rhombohedral LaTeF [R$\bar{3}$m, no. 166] by PBEsol (remark: without LO-TO splitting) => top zone-centre optical mode 348 cm^-1
rhombohedral Nb$_2$V$_2$C$_3$ [R3m, no. 160] by PET-OMAD-S (machine-learned potential) (remark: without LO-TO splitting) => top zone-centre optical mode 657 cm^-1
trigonal Se [P3121] by PET-MAD-S 1.6+D3(BJ) (machine-learned potential) (remark: without LO-TO splitting) => top zone-centre optical mode 221 cm^-1 [expt.: highest zone-centre phonon = 237 cm⁻¹ (trigonal, A1 Raman)]
In4As3Sb [Pmm2] by PET-MAD-S 1.6 (machine-learned potential) (remark: without LO-TO splitting) => top zone-centre optical mode 215 cm^-1
tetragonal In$_2$Al$_2$SbAs$_3$ [P$\bar{4}$m2, no. 115], +1.5% strain applied along the [001] axis by r2SCAN (remark: without LO-TO splitting) => top zone-centre optical mode 356 cm^-1
SnMgSe2 [P63mc] by BEEF-vdW (remark: doubtful: the differences between the cells may be largely numerical noise or rounding; without LO-TO splitting) => top zone-centre optical mode 293 cm^-1
rhombohedral PtTe [R$\bar{3}$m, no. 166], -1.2% strain applied along the [1$\bar{1}$00] axis by r²SCAN+D3(BJ) (remark: without LO-TO splitting) => top zone-centre optical mode 180 cm^-1 [expt.: PtTe (R-3m): highest zone-centre phonon = 185.1 cm⁻¹ (film, Raman)]
AgAlS2 [Pna21], at 2 GPa by r²SCAN+D4 (remark: without LO-TO splitting) => top zone-centre optical mode 481 cm^-1
As2Te2Se [P21/m] by LDA (remark: without LO-TO splitting) => top zone-centre optical mode 221 cm^-1
ScCu4Au [F-43m], on the lattice of ScNi4Au by PBEsol (remark: without LO-TO splitting) => top zone-centre optical mode 380 cm^-1
WAlO4 [C2/m] by HSE06 (remark: without LO-TO splitting) => top zone-centre optical mode 909 cm^-1
cubic BAs, +1% (110) biaxial strain by PBEsol (remark: without LO-TO splitting) => top zone-centre optical mode 686 cm^-1 [expt.: unstrained BAs (zinc blende, F-43m): highest zone-centre phonon = 698 cm⁻¹ (single crystal, 294 K, Raman spectroscopy)]